DFT results

compound  symmetry  system  theory  result  expt.
Gd3MnPb3Bi2  P63/mcm  -  PBE+U  unit-cell parameter a 9.511 Å; c-axis lattice parameter 6.387 Å  -
Ta2Fe2Cd2O9  P-3c1  -  PBE+U  unit-cell parameter a 5.516 Å; c-axis lattice parameter 14.29 Å  -
AlCoTm  Amm2  -  GGA-PBE  unit-cell parameter a 8.366 Å; b lattice parameter 5.339 Å; c-axis lattice parameter 9.128 Å  -
FeRuSr3O7  I4mm  -  PBE+U  unit-cell parameter a 3.909 Å; c-axis lattice parameter 21.26 Å  -
NbTaC2  P-3m1  -  GGA-PBEsol  unit-cell parameter a 3.145 Å; c-axis lattice parameter 15.39 Å; mass density 11.26 g/cc; mean nearest-neighbour distance 2.220 Å; d_min(Nb–any atom) 2.222 Å  -
In6Se7  P21/m  -  r²SCAN  unit-cell parameter a 9.526 Å; b lattice parameter 4.094 Å; c-axis lattice parameter 17.91 Å; mass density 6.011 g/cc; mean nearest-neighbour distance 2.726 Å; angle between the a and c axes of the conventional cell 100.9 deg  a = 9.433, b = 4.068 Å (300 K, powder X-ray diffraction, on the paper's own axes)
Cd3HgZn2Se6  P3m1  -  GGA-PBE  unit-cell parameter a 4.270 Å; c-axis lattice parameter 21.14 Å; mass density 5.684 g/cc; mean nearest-neighbour distance 2.587 Å  -
B3N2P  Imm2  +1.6% [100] uniaxial strain  r²SCAN  unit-cell parameter a 2.832 Å; b lattice parameter 8.419 Å; c-axis lattice parameter 3.936 Å; mass density 3.235 g/cc; mean nearest-neighbour distance 1.641 Å; minimum distance from N to its nearest neighbors 1.590 Å  -
marcasite FeTe2  Pnnm  -  GGA-PBEsol  unit-cell parameter a 5.164 Å; b lattice parameter 6.156 Å; c-axis lattice parameter 3.834 Å; mass density 8.476 g/cc; mean nearest-neighbour distance 2.514 Å  a = 5.29, b = 6.27, c = 3.86 Å (on the paper's own axes), density 8.07 g/cm³ (marcasite, from X-ray cell)
SnGeSi2O8  Imm2  +2% isotropic strain within the (001) plane  GGA-PBEsol  unit-cell parameter a 6.286 Å; b lattice parameter 6.441 Å; c-axis lattice parameter 5.697 Å; mass density 5.406 g/cc; mean nearest-neighbour distance 1.806 Å; minimum distance from O to its nearest neighbors 1.755 Å  -
NaLiNb2O6  R3  at 6 GPa  GGA-PBEsol  unit-cell parameter a 5.246 Å; c-axis lattice parameter 13.60 Å; mass density 4.790 g/cc; mean nearest-neighbour distance 1.939 Å; minimum distance from Nb to its nearest neighbors 1.878 Å; maximum distance from Nb to its first-shell neighbors 2.081 Å  -
Nb5TaN6  P-6m2  -  GGA-PBE  unit-cell parameter a 2.981 Å; c-axis lattice parameter 16.72 Å; mass density 9.416 g/cc; mean nearest-neighbour distance 2.212 Å; minimum distance from Nb to its nearest neighbors 2.211 Å; maximum distance from Nb to its first-shell neighbors 2.224 Å  -
Zr3HfO8  Amm2  +1% isotropic strain within the (010) plane  r²SCAN  unit-cell parameter a 3.629 Å; b lattice parameter 7.128 Å; c-axis lattice parameter 10.53 Å; mass density 7.073 g/cc; mean nearest-neighbour distance 2.064 Å; minimum distance from O to its nearest neighbors 2.049 Å  -
NiCoRuSi6  Imm2  -0.5% isotropic strain within the (001) plane  GGA-PBE  unit-cell parameter a 3.793 Å; b lattice parameter 5.567 Å; c-axis lattice parameter 11.64 Å; mass density 5.230 g/cc; mean nearest-neighbour distance 2.335 Å; minimum distance from Si to its nearest neighbors 2.317 Å  -
IrCoMo6  Pm-3  +0.75% isotropic strain within the (111) plane  GGA-PBE  unit-cell parameter a 4.955 Å; mass density 11.29 g/cc; mean nearest-neighbour distance 2.520 Å; minimum distance from Ir to its nearest neighbors 2.770 Å; maximum distance from Ir to its first-shell neighbors 2.787 Å; (111) out-of-plane strain -0.811 %  -
EuPd2Ge2  P4/nmm  at 12 GPa  GGA-PBE  unit-cell parameter a 4.188 Å; c-axis lattice parameter 10.10 Å; mass density 9.563 g/cc; mean nearest-neighbour distance 2.587 Å; minimum distance from Pd to its nearest neighbors 2.399 Å; maximum distance from Pd to its first-shell neighbors 2.479 Å  -